DFT results

We ran PET-OMAD-S (machine-learned potential) on ordered NaGa0.5Al0.5O2 [P2/m, monoclinic] (at 7.5 GPa) and found that its volume per atom is 9.4 Å3/atom.
We ran MACE-MPA-0 (machine-learned potential) on ordered Hf0.5Ti0.5O2 [C2/m, monoclinic] (C2/m order with 25% unlike pairs) and found that its volume per atom is 13.1 Å3/atom.
We ran DFT-PBE on Sc3InAlN5 [Imm2] (+1.5% biaxial strain in the (001) plane) and found that its volume per atom is 11.5 Å3/atom.
When MgO (Fm-3m) is measured, the volume is 9.34 Å³/atom (300 K, diffraction). When h-MgO [P63/mmc] is calculated with DFT-r2SCAN, the volume per atom is 11.0 Å3/atom.
When BaAl2SnO6 [I-42m, tetragonal] is calculated with DFT-PBEsol, the volume per atom is 11.0 Å3/atom.
We ran SevenNet-0 (machine-learned potential) on CuMg4As3 [P-6m2, hexagonal] and found that its volume per atom is 21.2 Å3/atom.
When BiVO4 (Pbcn) is measured, the volume is 13.51 Å³/atom (diffraction). When bismuth vanadium tetraoxide [Cmmm, orthorhombic] is calculated with PET-MAD-S 1.6 (machine-learned potential), the volume per atom is 12.8 Å3/atom.
When ordered Cd0.25Mg0.25Zn0.5Te [Pmm2, orthorhombic] is calculated with DFT-PBE, the volume per atom is 32.4 Å3/atom.
We ran SevenNet-l3i5+D3(BJ) (machine-learned potential) on zinc tin trioxide [R3m, rhombohedral] and found that its volume per atom is 12.1 Å3/atom.
Experiment gives unstrained BN (F-43m) a volume of 5.91 Å³/atom (diffraction). When BN [Fmm2] (+1.2% uniaxial strain along [100]) is calculated with rVV10, the volume per atom is 9.2 Å3/atom.
As measured, Sn (Fd-3m) has a volume of 34.19 Å³/atom (diffraction). We ran DFT (LDA) on alpha-elemental tin [Fd-3m, cubic] and found that its volume per atom is 33.7 Å3/atom.
We ran DFT-r2SCAN on GeSi2O6 [C2, monoclinic] and found that its volume per atom is 12.9 Å3/atom.